Simulation summary

As measured, TaMn2 (P63/mmc) has a Debye temperature of 370 K (polycrystal, calorimetric, low-temperature). We ran r²SCAN on cubic TaMn2 in No. 227 (remark: metallic, and in good metals electrons carry most of the heat) and found that its K/G is 1.35, its longitudinal acoustic velocity is 4.83 km s⁻¹, its vt is 2.95 km s⁻¹, its average acoustic velocity is 3.26 km s⁻¹, its Debye temperature (ΘD) is 405 K and its minimum phonon thermal conductivity is 1.0 W/m-K.
When rhombohedral MnSc2SnO6 in No. 146 is calculated with r2SCAN+U, the K/G is 2.40, the longitudinal acoustic velocity is 7.36 km s⁻¹, the vt is 3.81 km s⁻¹, the average acoustic velocity is 4.27 km s⁻¹, the Debye temperature (ΘD) is 557 K and the minimum phonon thermal conductivity is 1.6 W/m-K.
When Zr2AgAu2 in P4/mbm is calculated with r²SCAN (remark: metallic, and in good metals electrons carry most of the heat), the K/G is 2.74, the longitudinal acoustic velocity is 4.23 km s⁻¹, the vt is 2.10 km s⁻¹, the average acoustic velocity is 2.35 km s⁻¹, the Debye temperature (ΘD) is 258 K and the minimum phonon thermal conductivity is 0.64 W/m-K.
We ran r²SCAN on orthorhombic Y7Pt2S2 in No. 44 (remark: metallic, and in good metals electrons carry most of the heat) and found that its K/G is 1.95, its longitudinal acoustic velocity is 4.13 km s⁻¹, its vt is 2.28 km s⁻¹, its average acoustic velocity is 2.54 km s⁻¹, its Debye temperature (ΘD) is 260 K and its minimum phonon thermal conductivity is 0.57 W/m-K.
When cubic Y12Cu6Bi in No. 204 is calculated with r²SCAN (remark: metallic, and in good metals electrons carry most of the heat), the K/G is 2.49, the longitudinal acoustic velocity is 3.87 km s⁻¹, the vt is 1.98 km s⁻¹, the average acoustic velocity is 2.22 km s⁻¹, the Debye temperature (ΘD) is 223 K and the minimum phonon thermal conductivity is 0.50 W/m-K.
When Mg4AlB10 in P6/mmm is calculated with r²SCAN (remark: metallic, and in good metals electrons carry most of the heat), the K/G is 1.24, the longitudinal acoustic velocity is 11.0 km s⁻¹, the vt is 6.88 km s⁻¹, the average acoustic velocity is 7.58 km s⁻¹, the Debye temperature (ΘD) is 1073 K and the minimum phonon thermal conductivity is 3.1 W/m-K.
When monoclinic InB5O8(OH)2 in No. 5 is calculated with r²SCAN, the K/G is 1.72, the longitudinal acoustic velocity is 9.54 km s⁻¹, the vt is 5.46 km s⁻¹, the average acoustic velocity is 6.06 km s⁻¹, the Debye temperature (ΘD) is 904 K and the minimum phonon thermal conductivity is 2.9 W/m-K.
When C6H6NBr in P21/m is calculated with r2SCAN+rVV10, the K/G is 2.18, the longitudinal acoustic velocity is 3.08 km s⁻¹, the vt is 1.64 km s⁻¹, the average acoustic velocity is 1.83 km s⁻¹, the Debye temperature (ΘD) is 247 K and the minimum phonon thermal conductivity is 0.72 W/m-K.